{"compound": "Hg4NaSbTe3", "space_group": "P-43m", "method": "DFT (r2SCAN)", "bulk modulus [GPa]": 37}
{"compound": "SbTeBr", "space_group": "Pnma", "method": "r2SCAN+rVV10", "bulk modulus [GPa]": 21}
{"compound": "CdAg2GeTe4", "space_group": "P-42m", "method": "r2SCAN+rVV10", "bulk modulus [GPa]": 46}
{"compound": "V7Ti4MgO16", "space_group": "R-3m", "method": "r2SCAN+U", "bulk modulus [GPa]": 179}
{"compound": "Cr3BC", "space_group": "Pnma", "method": "DFT (r2SCAN)", "bulk modulus [GPa]": 195}
{"compound": "Fe4SrSb12", "space_group": "Im-3", "method": "DFT (r2SCAN)", "bulk modulus [GPa]": 62, "experiment": "bulk modulus 91 GPa (filled skutterudite, 300 K, high-pressure synchrotron powder XRD)"}
{"compound": "CoAuO2", "space_group": "R-3m", "method": "DFT (r2SCAN)", "bulk modulus [GPa]": 214}
{"compound": "Nb2Sn3Ni3Li4O16", "space_group": "Cm", "method": "r2SCAN+U", "bulk modulus [GPa]": 135}
{"compound": "HgAuSr2", "space_group": "Fm-3m", "method": "r2SCAN+rVV10", "bulk modulus [GPa]": 41}
{"compound": "NiVB", "space_group": "Cmcm", "method": "DFT (r2SCAN)", "bulk modulus [GPa]": 262}
{"compound": "MnCr3V", "space_group": "Cmmm", "method": "DFT (r2SCAN)", "bulk modulus [GPa]": 104}
{"compound": "L12 TiCo3", "space_group": "Pm-3m", "method": "DFT (r2SCAN)", "bulk modulus [GPa]": 201}